Simulation summary

K2WO4 (space group C2/m) was studied in GGA-PBEsol, where its volume equals 18 Å³ per atom. When it is measured, the volume is 18.36 Å³/atom (diffraction).
Within SevenNet-l3i5 (machine-learned potential), SnZnS2 (space group P-6m2) (remark: doubtful: it includes the strain energy of another functional's geometry) is found to have a formation energy of -0.4 eV per atom.
ordered In0.2Ga0.8As (space group I-4, no. 82) was studied in PET-OMat-S+D3(BJ) (machine-learned potential), where its bulk modulus equals 62 GPa.
Within GGA-PBEsol, W2MnB2 (space group P4/mbm, no. 127) is found to have a formation energy of -0.5 eV per atom.
BaSr2Nb3O9 (space group P-3m1, no. 164) was studied in SevenNet-0 (machine-learned potential), where its volume equals 14 Å³ per atom.
Within GGA-PBEsol, lithium bismuthate (space group R3, no. 146) is found to have an energy relative to the R3c order of 139.6 meV/atom.
Within GGA-PBE, chalcopyrite zinc germanium arsenide (space group I-42d, no. 122) is found to have a volume of 23 Å³ per atom. Measurements on ZnGeAs2 (I-42d) find a volume of 22.40 Å³/atom (diffraction).
In2AlPAs2 (space group Cm, no. 8) (under 4.5 GPa) was studied in HSE06@PBE, where its computed band gap equals 2.0 eV.
Within GGA-PBE, HfZr2S6 (space group Immm, no. 71) is found to have a volume of 20 Å³ per atom.
ordered AlAs0.875Sb0.125 (space group Pmm2, no. 25) was studied in GGA-PBEsol, where its mean electron effective mass equals 0.26 electron masses.
LiAg2Sn (space group P4/mmm, no. 123) was studied in PBE+D3, where its density of states within about 0.4 eV of the Fermi level equals 0.311 states/eV per atom.
Within MACE-MPA-0+D3(BJ) (machine-learned potential), Ba2TiPbO6 (space group Fm-3m, no. 225) is found to have a volume of 14 Å³ per atom.
Within GGA-PBEsol, TaCoNiSi2 (space group I-4m2, no. 119) (lattice fixed to that of HfCoNiSi2) is found to have a mean distance to the nearest neighbour of 2.357 Å and a mean distance from the Ta site to its 16 nearest neighbours of 2.940 Å.
Within PET-OMat-S (machine-learned potential), ordered Cd0.5Zn0.5Te (space group R3m, no. 160) (under biaxial strain of +2% in the (0001) plane) is found to have a volume of 34 Å³ per atom.
SnSi7Ge8 (space group P-4m2) was studied in PW91, where its hole mass (harmonic mean over directions) equals 0.114 m_e, its shear modulus (Hill average) equals 50.91 GPa, its Young's modulus (Hill average) equals 123.0 GPa, its elastic constant C11 equals 146.0 GPa and its elastic constant C12 equals 19.78 GPa.
B2NP (space group Amm2, no. 38) was studied in r2SCAN+rVV10, where its volume equals 13 Å³ per atom.
ordered Ta0.25Nb0.75N (space group Pmm2, no. 25) was studied in PET-OMAD-S (machine-learned potential) (remark: without LO-TO splitting), where its highest zone-center phonon frequency equals 545 cm⁻¹.
Ge2S2SeTe (space group P3m1, no. 156) was studied in PBE+D3(BJ), where its density of states within about 0.2 eV of the Fermi level equals 0.408 states/eV per atom.
Within non-SCC DFTB (tight binding), silicon dioxide (space group Ima2, no. 46) is found to have a volume of 17 Å³ per atom. When SiO2 (P3221) is measured, the volume is 12.58 Å³/atom (298 K, diffraction).
Ga3Al2As3Sb2 (space group I-4m2, no. 119) (under 1.5 GPa) was studied in GGA-PBE, where its lowest optical phonon at the zone centre (negative if imaginary) equals 48.58 cm⁻¹.
Within revTPSS, Ru3Co5 (space group Pmm2, no. 25) is found to have a density of states within about 0.2 eV of the Fermi level of 1.118 states/eV per atom, a spin polarisation near the Fermi level of -12.34 % and a largest spin moment on one atom of 1.686 μB.
Pb2HfZrO6 (space group P4/mmm, no. 123) was studied in AM05, where its computed smallest direct gap equals 2.407 eV.
Within GGA-PBE, ordered W0.5Mo0.5Co3 (space group P4/mmm, no. 123) is found to have a net magnetic moment of 0.2 μB per atom.
Within LDA, CuPt-ordered Ga0.5Al0.5As (uniaxial [0001] strain of -2.25%, laterally clamped) is found to have a computed band gap of 0.8 eV.
VPtTe4 (space group P2/m, no. 10) (under biaxial strain of -3% in the (001) plane) was studied in r2SCAN+rVV10, where its density of states within about 0.2 eV of the Fermi level equals 0.403 states/eV per atom, its spin polarisation near the Fermi level equals 19.57 % and its largest spin moment on one atom equals 1.869 μB.
Within PET-OMat-S (machine-learned potential), CdMnSe2 (space group C2/m, no. 12) (under biaxial strain of -0.5% in the (010) plane) is found to have a volume of 22 Å³ per atom.
A sheet of In2GaSb3S9 was studied in HSEsol (remark: doubtful), where its ionization potential equals 6.0 eV.
Ca3PH3 (space group Pm-3m, no. 221) was studied in GGA-PBEsol, where its density equals 1.665 g/cm³, its mean distance to the nearest neighbour equals 2.679 Å, its lattice constant a equals 5.358 Å and its mean distance from the H site to its 4 nearest neighbours equals 2.679 Å.
Within revPBE, a sheet of cobalt ditelluride (biaxial strain ε∥ = +2%) is found to have a density of states within about 0.2 eV of the Fermi level of 0.849 states/eV per atom.
BaSrZr2O6 (space group Amm2, no. 38) was studied in r²SCAN (remark: doubtful: it includes the strain energy of another functional's geometry), where its formation energy equals -3.6 eV per atom.
CsBiO3 (space group Pm-3m, no. 221) was studied in PET-OMAD-S (machine-learned potential) (remark: without LO-TO splitting), where its highest zone-center phonon frequency equals 418 cm⁻¹.
Within HSE06, ordered W0.5Mo0.5O2 (space group P-6m2, no. 187) is found to have a computed band gap of 1.0 eV.